According to PBEsol, SbAl2BN4 (Cm) (at 5 GPa) has a density of states within about 0.2 eV of the Fermi level of 0.114 states/eV per atom.
At the PBE level, Zr2FeCo3 (R-3m) shows a density of states within about 0.2 eV of the Fermi level of 1.075 states/eV per atom, a spin polarisation near the Fermi level of -28.05 % and a largest spin moment on one atom of 1.946 μB.
At the PBE+D3(BJ) level, Hf2CS2 (I4/mmm) (remark: doubtful) shows a density of states within about 0.2 eV of the Fermi level of 0.076 states/eV per atom.
According to r2SCAN, Sr2HfNbO6 (P4/mmm) has a density of states within about 0.2 eV of the Fermi level of 0.243 states/eV per atom.
According to LDA (VWN), CrReS4 (P2/m) has a density of states within about 0.2 eV of the Fermi level of 0.374 states/eV per atom.
According to PBEsol, δ′-Ti2N (-1% biaxial strain in the (100) plane) has a density of states within about 0.2 eV of the Fermi level of 0.430 states/eV per atom, an energy relative to the unstrained cell of 3.604 meV/atom and a mean in-plane stress, positive in tension of -4.109 GPa.
According to LDA, AlCNi3 (Pm-3m) (-2.25% biaxial strain in the (001) plane) has a density of states within about 0.2 eV of the Fermi level of 0.380 states/eV per atom, an energy relative to the unstrained cell of 17.62 meV/atom and a mean in-plane stress, positive in tension of -13.04 GPa.
According to r2SCAN, NbZr2O6 (P-3m1) (+3.6% biaxial strain in the (0001) plane, other dimensions held) (remark: doubtful: the average over energy may be far from the value at the Fermi level itself, and can even change the other way) has a density of states within about 0.2 eV of the Fermi level of 0.755 states/eV per atom.
At the r2SCAN level, WNb (Imma) shows a density of states within about 0.2 eV of the Fermi level of 0.598 states/eV per atom and a mean Fermi velocity of 6.781 10⁵ m/s.
According to r2SCAN, SrZrNi4P4 (C2/m) (-1.5% biaxial strain in the (100) plane, other dimensions held) has a density of states within about 0.2 eV of the Fermi level of 0.296 states/eV per atom.
At the r2SCAN level, Cu3In (Pm-3m) (on the lattice of Cu3Ge) shows a density of states within about 0.2 eV of the Fermi level of 0.254 states/eV per atom and a mean Fermi velocity of 12.76 10⁵ m/s.
According to WC, ZnSe (P6_3/mmc) has a density of states within about 0.2 eV of the Fermi level of 0.102 states/eV per atom.
According to revTPSS, MoH (P4_2/mmc) (on the lattice of TiH) has a density of states within about 0.2 eV of the Fermi level of 0.682 states/eV per atom and a mean Fermi velocity of 4.295 10⁵ m/s.
At the WC level, a 2D form of ZrSnS2Se2 shows a density of states within about 0.2 eV of the Fermi level of 0.162 states/eV per atom.
According to LDA, PdNi3Si4 (R3) has a density of states within about 0.2 eV of the Fermi level of 0.358 states/eV per atom.
At the PBEsol level, Co2PtMn (Pmmm) (remark: not the ground state) shows a density of states within about 0.2 eV of the Fermi level of 1.601 states/eV per atom, a mean Fermi velocity of 2.208 10⁵ m/s, a spin polarisation near the Fermi level of 3.45 %, a largest spin moment on one atom of 1.467 μB, a Drude plasma energy (mean over directions) of 5.243 eV and a resistivity times mean free path, ρλ (mean over directions) of 5.656 10⁻¹⁶ Ω m².
At the RPBE level, LiRhF6 (R-3) shows a density of states within about 0.2 eV of the Fermi level of 0.778 states/eV per atom, a spin polarisation near the Fermi level of -99.98 % and a largest spin moment on one atom of 0.931 μB.
According to PBE, ZrMoN2 (P-6m2) (-0.5% biaxial strain in the (0001) plane) has a density of states within about 0.2 eV of the Fermi level of 0.395 states/eV per atom, a mean Fermi velocity of 4.436 10⁵ m/s, an energy relative to the unstrained cell of 0.897 meV/atom and a mean in-plane stress, positive in tension of -2.624 GPa.
According to rSCAN, WSnS4 (P3m1) has a density of states within about 0.2 eV of the Fermi level of 0.217 states/eV per atom.
According to PBE+D3(BJ), 1T-TaSe2 (P-3m1) (-1.5% biaxial strain in the (0001) plane) has a density of states within about 0.2 eV of the Fermi level of 0.456 states/eV per atom, a mean Fermi velocity of 6.205 10⁵ m/s, an energy relative to the unstrained cell of 5.396 meV/atom and a mean in-plane stress, positive in tension of -2.570 GPa.
At the LDA level, ZrPtSe4 (P2/m) (on the lattice of TiPtSe4) (remark: doubtful) shows a density of states within about 0.2 eV of the Fermi level of 0.172 states/eV per atom.
According to rev-vdW-DF2, CdI2-type FeI2 has a density of states within about 0.2 eV of the Fermi level of 1.105 states/eV per atom, a mean Fermi velocity of 1.000 10⁵ m/s, a spin polarisation near the Fermi level of -96.89 % and a largest spin moment on one atom of 3.360 μB. In the lab, it shows an ordered moment of 3.7 μB (for Fe).
At the WC level, VNbSiN (R3m) shows a density of states within about 0.2 eV of the Fermi level of 0.945 states/eV per atom and a mean Fermi velocity of 2.982 10⁵ m/s.
At the PBEsol level, Co2RuNi (Cmmm) shows a density of states within about 0.2 eV of the Fermi level of 1.396 states/eV per atom, a mean Fermi velocity of 2.912 10⁵ m/s, a spin polarisation near the Fermi level of -16.43 % and a largest spin moment on one atom of 1.268 μB.